First-principles data

[DFT-r2SCAN] Ge3 Pd5 Pt1 (Amm2, orthorhombic): density of states within about 0.4 eV of the Fermi energy = 0.229 states/eV per atom, largest normal-mode wavenumber at the simulation cell's Brillouin-zone center = 239.0 cm⁻¹, alloy formation enthalpy from the P6̄2m parent compounds Pt₂Ge and Pd₂Ge = -22.07 meV/atom
[DD-r2SCANH] Ir1 Si1 Ta1 (F4̄3m, cubic), -0.75% biaxial strain in the (001) plane: calculated E_g^dir = 1.965 eV
[DFT-PBEsol] Au1 Cu1 In4 (P4/mmm, tetragonal): stiffness matrix element C33 = 101.0 GPa, stiffness matrix element C44 = 33.90 GPa, ν_H = 0.325, aggregate compressional wave velocity V_P = 3.426 km/s, polycrystalline transverse sound velocity = 1.745 km/s, Debye temperature from elastic constants = 208.1 K
[DFT-HSE06] Li3 O4 V1 (I4̄2m, tetragonal): calculated E_g^dir = 5.938 eV [experimental value: Li3 O4 V1 (Pmn21): optical gap 3.87 eV (single crystal, UV-visible transmission edge)]